{"formula": "orthorhombic ZrIr", "sg": "Cmcm", "xc": "PBEsol", "energy of formation [eV per atom]": -0.9}
{"formula": "cubic Ni6Zn2C", "sg": "Fm-3m", "xc": "PBEsol", "bulk modulus [GPa]": 212}
{"formula": "Ti6C2N", "sg": "P42/mnm", "xc": "N12", "volume [Å³ per atom]": 12}
{"formula": "Mg4La2RhAg", "sg": "Amm2", "case": "Y substituting for La (13-fold site), 1 in 8", "xc": "r2SCAN", "substitution energy [eV]": 0.1}
{"formula": "Ba8Te2SeSI4", "sg": "Immm", "xc": "PBEsol", "energy of formation [eV per atom]": -1.7}
{"formula": "VSn2", "sg": "I4/mcm", "case": "(101) surface, 6.2 Å film", "xc": "r2SCAN", "surface energy [J/m²]": 0.8}
{"formula": "orthorhombic Pb5SnSe6", "sg": "Amm2", "xc": "LDA", "theoretical band gap [eV]": 0.7}
{"formula": "2H-tin(IV) sulfide", "sg": "P-3m1", "case": "Re atom occupying a Sn lattice site, substitution level 1/9", "xc": "HSE06", "theoretical widest gap near the Fermi level [eV]": 1.336, "theoretical gap between filled and empty levels [eV]": 1.336, "net spin moment of the cell [μB]": 3, "largest spin moment on one atom [μB]": 2.420, "observed": "undoped SnS2 (2H polytype, hexagonal layered, P-3m1): band gap 2.25 eV (single crystal, 300 K, FTIR optical absorption)"}